{"formula": "HfZr₃Au₂", "sg": "#99", "xc": "DFT (PBEsol)", "calculated energy gap [eV]": 0.00}
{"formula": "HgMg₃S₂Te₂", "sg": "#156", "xc": "DFT (PBEsol)", "harmonic mean of the directional hole effective masses [m0]": 0.225, "shear modulus (VRH average) [GPa]": 13.81, "Young's modulus (Voigt–Reuss–Hill average) [GPa]": 37.50, "single-crystal elastic constant C11 [GPa]": 66.43, "single-crystal elastic constant C12 [GPa]": 37.54}
{"formula": "LiYPtPb", "sg": "#216", "xc": "DFT-LDA", "remark": "without LO-TO splitting", "top zone-centre optical mode [cm-1]": 316}
{"formula": "B2 NiAl", "sg": "Pm-3m", "case": "+1% uniaxial strain along [110]", "xc": "r2SCAN meta-GGA", "wavenumber of the lowest-lying optical phonon at the Brillouin zone centre (negative if imaginary) [cm-1]": 299.9}
{"formula": "MgSbSe₂I", "sg": "#12", "xc": "DFT (PBEsol)", "remark": "without LO-TO splitting", "top zone-centre optical mode [cm-1]": 273}
{"formula": "CsLaTe₂", "sg": "#160", "case": "uniaxial strain ∥ [112̄0]: +2.4%", "xc": "SCAN", "calculated minimum direct band gap [eV]": 2.481}
{"formula": "chalcopyrite silver gallium diselenide", "case": "pressure: 6 GPa", "xc": "DFT-LDA", "remark": "without LO-TO splitting", "top zone-centre optical mode [cm-1]": 280, "lab value": "AgGaSe2 (I-42d) at ambient pressure: highest zone-centre phonon 252.1 cm⁻¹ (polarised infrared spectroscopy)"}
{"formula": "LiSr₂NTe", "sg": "#123", "xc": "r2SCAN meta-GGA", "atomic volume [Å³/atom]": 23.9}
{"formula": "Si5CGe4", "sg": "I-4m2", "case": "at 12 GPa", "xc": "rMS-RPBEl", "density of states within about 0.2 eV of the Fermi energy [states/eV per atom]": 0.050}
{"formula": "Cr₃N", "sg": "#182", "case": "biaxially strained by -1.5% in the (0001) plane", "xc": "r2SCAN+rVV10", "atomic volume [Å³/atom]": 9.8}
{"formula": "Pt", "sg": "Fm-3m", "xc": "HSE06 hybrid DFT", "density of states within about 0.2 eV of the Fermi energy [states/eV per atom]": 1.434, "Fermi-surface average of v_F [10⁵ m/s]": 5.001}
{"formula": "LaIr₂Zn₂", "sg": "#139", "xc": "r2SCAN meta-GGA", "heat of formation [eV atom⁻¹]": -0.45}
{"formula": "AlWN₃", "sg": "#11", "xc": "rev-vdW-DF2", "electron effective mass [m0]": 0.68}
{"formula": "Zn₂Al", "sg": "#65", "xc": "HSE06 hybrid DFT", "calculated energy gap [eV]": 0.00}
{"formula": "Ga₃Al₃P₂Sb₄", "sg": "#156", "case": "uniaxial strain ∥ [112̄0]: +1.5%", "xc": "GAM", "wavenumber of the lowest-lying optical phonon at the Brillouin zone centre (negative if imaginary) [cm-1]": 32.90}
{"formula": "Nb₄Rh₄Ga₂BiSb", "sg": "#82", "xc": "HSE06 hybrid DFT", "remark": "without LO-TO splitting", "top zone-centre optical mode [cm-1]": 252}
{"formula": "Y2Zr2O7", "sg": "C2/m", "xc": "r2SCAN meta-GGA", "wavenumber of the lowest-lying optical phonon at the Brillouin zone centre (negative if imaginary) [cm-1]": 72.17, "mean κ_lat (T = 300 K) [W/m-K]": 4.580, "lattice thermal conductivity (κ_xx + κ_yy + κ_zz)/3 at 300 K with one isotope per element [W/m-K]": 4.588}
{"formula": "Zr₆Al₂GaC₃", "sg": "#12", "xc": "PET-OMAD-S (machine-learned potential)", "bulk modulus K [GPa]": 114}
{"formula": "PtHgS₂", "sg": "#156", "xc": "RPA@r2SCAN", "remark": "doubtful: it includes the strain energy of another functional's geometry", "heat of formation [eV atom⁻¹]": -0.33}
{"formula": "MnZnCo2Se4", "sg": "P-42m", "xc": "revTPSS", "net magnetization [μB per atom]": 1.24}
{"formula": "IrAg₅", "sg": "#65", "xc": "N12", "heat of formation [eV atom⁻¹]": 0.25}
{"formula": "CrIn₄", "sg": "#229", "xc": "RPA@r2SCAN", "heat of formation [eV atom⁻¹]": 0.02}
{"formula": "TiMo3", "sg": "Fm-3m", "xc": "r2SCAN+SOC", "atomic volume [Å³/atom]": 15.6}
{"formula": "VAu", "sg": "#51", "xc": "PET-OMAD-S (machine-learned potential)", "wavenumber of the lowest-lying optical phonon at the Brillouin zone centre (negative if imaginary) [cm-1]": 84.52}